DFT results

[MACE-MPA-0 (machine-learned potential)] MnGeO3 (manganese metagermanate) [R3c]: K0 = 151 GPa
[PBE+D3(BJ)] STeZn2 [P3m1], -1.5% equibiaxial strain in (11-20): strain energy = 3.750 meV/atom, average in-plane stress (tensile positive) = -1.617 GPa
[LDA] InTlSe2 [I4/mcm]: average volume per atom = 25 Å³/atom [measured: volume = 27.77 Å³/atom (diffraction)]
[PBE] cubic cerium dioxide: lowest zone-center optical phonon frequency (negative if imaginary) = 256.4 cm⁻¹, average ε∞ = 7.957 [measured: electronic permittivity = 5.31 (single crystal, transmissivity and reflectivity)]
[RPBE] Al2AsSb [R3m], -1% equibiaxial strain in (11-20): calculated minimum direct band gap = 0.428 eV
[PBEsol] CuH2InO2 [C2], with the lattice vectors of NaCuH2O2: density of electronic states g(E) within roughly 0.2 eV on either side of the Fermi level = 0.041 states/eV per atom
[PBEsol] orthorhombic Ag3Sn, +4.5% equibiaxial strain in (010): density of electronic states g(E) within roughly 0.2 eV on either side of the Fermi level = 0.289 states/eV per atom, average in-plane stress (tensile positive) = 5.616 GPa
[PBE] InN2Sc [Cm], strained +2.4% in shear between [001] and [010]: average nearest-neighbor distance ⟨dNN⟩ = 2.127 Å, minimum first-shell distance around N = 2.105 Å, distance from nitrogen to the furthest atom in its first coordination sphere = 2.205 Å
[PBEsol] HfGeO4 (hafnium germanate) [P4/mmm]: E_form = -2.3 eV/atom
[PBEsol] Al2Rh [Fm-3m]: average volume per atom = 16 Å³/atom
[PBEsol] Co3Fe5NiPt [Amm2], +2% equibiaxial strain in (001): distance from iron to the furthest atom in its first coordination sphere = 2.631 Å, out-of-plane strain normal to (001) = -3.231 %
[PBE+U] Na3Mn2O4 [Fddd]: largest on-site spin moment = 4.250 Bohr magnetons
[r2SCAN] Nb3O8Ta [C222], +2% equibiaxial strain in (100): unit cell dimension a = 5.611 Å, unit-cell edge length b = 9.009 Å, unit cell dimension c = 5.824 Å, density = 6.629 g/cm^3, average nearest-neighbor distance ⟨dNN⟩ = 1.990 Å, minimum first-shell distance around Nb = 1.953 Å
[PBE+D3(BJ)] AuIn [Cmmm], at 6 GPa: density of electronic states g(E) within roughly 0.2 eV on either side of the Fermi level = 0.259 states/eV per atom
[PBEsol] N3Sc2Y [P-3m1] (remark: without LO-TO splitting): maximum zone-center phonon frequency (no LO-TO splitting) = 613 cm⁻¹
[LDA] Mn3NRh [Pm-3m] (remark: doubtful: a missing or small moment may come from starting with too little spin, or none): K0 = 341 GPa